{"compound": "W₄Ta₂C₃N₃", "space_group": "P3m1", "method": "TM", "computed band gap [eV]": 0.00}
{"compound": "fluorine", "space_group": "Cmce", "method": "MGGAC", "computed band gap [eV]": 3.99}
{"compound": "CuAg", "space_group": "P4/mmm", "system": "under uniaxial strain of -2% in the [100] direction", "method": "DFT-HSE06", "computed band gap [eV]": 0.00}
{"compound": "ordered Ga₀.₂Al₀.₈P₀.₂As₀.₈", "space_group": "R3m", "system": "+2.25% shear, axes [11̄00] and [112̄0]", "method": "DFT-PBEsol", "computed band gap [eV]": 1.04}
{"compound": "C₂₀H₁₄P₂O₂", "space_group": "P1̄", "method": "HISS", "computed band gap [eV]": 2.10}
{"compound": "TaScC₂", "space_group": "Pmmn", "method": "DFT-PBEsol", "computed band gap [eV]": 0.00}
{"compound": "Al₃GaBP₅", "space_group": "R3m", "system": "-0.5% equibiaxial strain in (101̄0)", "method": "DFT-HSE06", "computed band gap [eV]": 1.83}
{"compound": "ZrAu₂K₂Te₄", "space_group": "P2", "system": "ordered, space group C222, 50% unlike pairs", "method": "DFT-r2SCAN", "computed band gap [eV]": 0.72}
{"compound": "Nb₂BiInO₈", "space_group": "I4̄", "method": "DFT-PBEsol", "computed band gap [eV]": 1.52}
{"compound": "ordered In₀.₆Al₀.₄As₀.₄Sb₀.₆", "space_group": "R3m", "system": "-1% equibiaxial strain in (0001)", "method": "r2SCANh", "computed band gap [eV]": 0.28}
{"compound": "CuPd₂Ge", "space_group": "Fm3̄m", "method": "LDA (VWN)", "computed band gap [eV]": 0.00}
{"compound": "Se₃Te₂", "space_group": "Cc", "method": "DFT (LDA)", "computed band gap [eV]": 0.57, "measured": "Te0.4Se0.6 (alloy, P3121): band gap = 1.25 eV (film, transmittance and reflectance)"}
{"compound": "AgNiCo₃Nb", "space_group": "R3m", "system": "pressurized to 2 GPa", "method": "DFT-PBEsol", "computed band gap [eV]": 0.00}
{"compound": "ordered Hf₀.₈Zr₀.₂Se₂", "system": "free-standing 2D crystal", "method": "HISS+SOC", "computed band gap [eV]": 1.48}
{"compound": "Cu₃Pt", "space_group": "Pmm2", "system": "uniaxial ε_[010] = -3%, ε_⊥ = 0", "method": "LDA+SOC", "computed band gap [eV]": 0.00, "measured": "unstrained Cu3Pt (disordered fcc (A1), Fm-3m): band gap = 0 eV (metallic, no gap)"}
{"compound": "BiLuSr₂O₆", "space_group": "C2/m", "system": "+0.8% equibiaxial strain in (010)", "method": "DFT-HSE06", "computed band gap [eV]": 3.59}
{"compound": "AuNiAg₂", "space_group": "P4/mmm", "system": "pressurized to 6 GPa", "method": "DFT-HSE06", "computed band gap [eV]": 0.00}
{"compound": "Nb₃Hf₂Te₄", "space_group": "Cm", "system": "+1.2% shear, axes [001] and [010]", "method": "DFT-PBEsol", "computed band gap [eV]": 0.00}
{"compound": "calcium thioaluminate", "space_group": "I422", "system": "under uniaxial strain of -0.8% in the [100] direction", "method": "GW (G0W0 from r2SCAN)", "computed band gap [eV]": 5.39, "measured": "CaAl2S4 (Fddd): optical gap = 4.83 eV (at 13 K, by optical absorption, on a single crystal)"}
{"compound": "enargite-type copper selenophosphate", "system": "-2% equibiaxial strain in (001)", "method": "DFT-HSE06", "computed band gap [eV]": 1.20, "measured": "unstrained Cu3PSe4 (Pmn21): band gap = 1.35 eV (optical band gap)"}
{"compound": "Be₂Cd₃Se₄Te", "space_group": "R3m", "method": "DFT-HSE06", "computed band gap [eV]": 0.93}
{"compound": "C₅FeS₅", "space_group": "C2/c", "system": "pressurized to 4 GPa", "method": "DFT-HSE06", "computed band gap [eV]": 2.19}
{"compound": "Ag₂CoLa₄", "space_group": "C2/m", "system": "pressurized to 6 GPa", "method": "WC", "computed band gap [eV]": 0.00}
{"compound": "Te₂Se", "space_group": "P6₃mc", "system": "under uniaxial strain of -1.5% in the [0001] direction", "method": "r2SCAN+D3(BJ)", "computed band gap [eV]": 0.55}
{"compound": "Bi₂Li₄Ba", "space_group": "R3̄m", "method": "HSEsol", "computed band gap [eV]": 0.84}
{"compound": "arsenic monosulfide", "space_group": "C2/c", "system": "pressurized to 4.5 GPa", "method": "DFT-r2SCAN", "computed band gap [eV]": 1.33, "measured": "AsS (realgar, P21/c) at ambient pressure: optical gap = 2.4 eV (photoconductivity)"}
{"compound": "CGa4Cl6O", "space_group": "R3m", "system": "at 1 GPa", "method": "DD-r2SCANH+SOC", "computed band gap [eV]": 4.68}
{"compound": "Co2Pt2Ni3Al7", "space_group": "P4/mmm", "system": "-2% biaxial strain in the (001) plane", "method": "DFT-r2SCAN", "computed band gap [eV]": 0.00}
{"compound": "ordered CoGa₀.₈Al₀.₂", "space_group": "P4/mmm", "method": "DFT-HSE06", "computed band gap [eV]": 0.00}
{"compound": "LuYO₃", "space_group": "Pnma", "method": "DFT-r2SCAN", "computed band gap [eV]": 4.96}
{"compound": "AlCu₆Ge", "space_group": "P4/mmm", "method": "HISS", "computed band gap [eV]": 0.00}
{"compound": "D022 Pd₃Nb", "method": "mBEEF", "computed band gap [eV]": 0.00}